Computed values

compound, space group, measured, functional, remark, result
C10H10FNO3S, "P-1, No. 2", -, HSE06, -, calculated minimum vertical gap between the valence and conduction bands 2.94 eV; calculated band gap with SOC 2.85 eV
Na2MgNpSe4, "P2/m, No. 10", -, HSE06, -, calculated minimum vertical gap between the valence and conduction bands 2.08 eV
BiCoTeO6, "P-31c, No. 163", -, HSE06, -, calculated minimum vertical gap between the valence and conduction bands 3.36 eV; calculated band gap with SOC 2.98 eV; calculated SOC-corrected minimum direct gap 3.13 eV
Na2BeSnAs2, P3m1, -, HSE06, -, calculated minimum vertical gap between the valence and conduction bands 1.49 eV; calculated band gap with SOC 0.89 eV; calculated SOC-corrected minimum direct gap 1.34 eV
C4H8AgNO3S2, "P21/c, No. 14", -, HSE06, -, calculated minimum vertical gap between the valence and conduction bands 3.88 eV; calculated band gap with SOC 3.87 eV
C6H3N5, "P21/c, No. 14", -, HSE06, -, calculated minimum vertical gap between the valence and conduction bands 3.89 eV; calculated band gap with SOC 3.83 eV
Fr3CeF7, "Cm, No. 8", -, r2SCAN+U, -, calculated minimum vertical gap between the valence and conduction bands 3.39 eV; calculated band gap with SOC 3.10 eV; calculated SOC-corrected minimum direct gap 3.10 eV
Na2Ca3PuS6, "C2/m, No. 12", -, HSE06, -, calculated minimum vertical gap between the valence and conduction bands 1.95 eV
LuBr2Cl, C2, -, HSE06, -, calculated minimum vertical gap between the valence and conduction bands 5.34 eV; calculated band gap with SOC 5.13 eV; calculated SOC-corrected minimum direct gap 5.29 eV
Sr2ErCu2GaO7, Ima2, -, HSE06, 4f levels left out, calculated minimum vertical gap between the valence and conduction bands 3.55 eV
C2H10CeCl3O3, "P-1, No. 2", -, HSE06, -, calculated minimum vertical gap between the valence and conduction bands 4.66 eV
VAsO2Br, "P21/m, No. 11", -, HSE06, -, calculated minimum vertical gap between the valence and conduction bands 3.66 eV
C6H5BrN2O2, "Pna21, No. 33", -, r2SCAN+rVV10, -, calculated minimum vertical gap between the valence and conduction bands 2.12 eV
YbAgMo2O8, "I-4, No. 82", -, HSE06, -, calculated minimum vertical gap between the valence and conduction bands 3.00 eV
CaCuPuSe3, "Cmcm, No. 63", -, HSE06, -, calculated minimum vertical gap between the valence and conduction bands 1.79 eV
Li13P4N10Cl3, "Fm-3m, No. 225", -, HSE06, -, calculated minimum vertical gap between the valence and conduction bands 5.30 eV; calculated band gap with SOC 5.06 eV
BiIrCl6, "C2, No. 5", -, HSE06, -, calculated minimum vertical gap between the valence and conduction bands 3.09 eV; calculated band gap with SOC 2.38 eV; calculated SOC-corrected minimum direct gap 2.44 eV
Cs2UO2(P2O7), "Pmmn, No. 59", -, HSE06, -, calculated minimum vertical gap between the valence and conduction bands 4.36 eV; calculated band gap with SOC 4.15 eV; calculated SOC-corrected minimum direct gap 4.15 eV
C5H16Cl2MgO9P2, P-1, -, HSE06, -, calculated minimum vertical gap between the valence and conduction bands 6.28 eV; calculated band gap with SOC 6.26 eV
RbAuCl4, "C2/c, No. 15", "optical gap 2.37 eV (layered ABX4 type, monoclinic, powder absorption spectroscopy)", r2SCAN+rVV10, -, calculated minimum vertical gap between the valence and conduction bands 2.15 eV; calculated band gap with SOC 2.08 eV
CsMgMoCl6, "P312, No. 149", -, HSE06, -, calculated minimum vertical gap between the valence and conduction bands 4.12 eV
Sr4CoFeO8, "Cmmm, No. 65", -, HSE06, -, calculated minimum vertical gap between the valence and conduction bands 1.37 eV
Li3Pa3ZrSe8, "R-3m, No. 166", -, HSE06, -, calculated minimum vertical gap between the valence and conduction bands 0.17 eV
Li2ZnGe, F-43m, -, HSE06, -, calculated minimum vertical gap between the valence and conduction bands 1.31 eV; calculated band gap with SOC 0.29 eV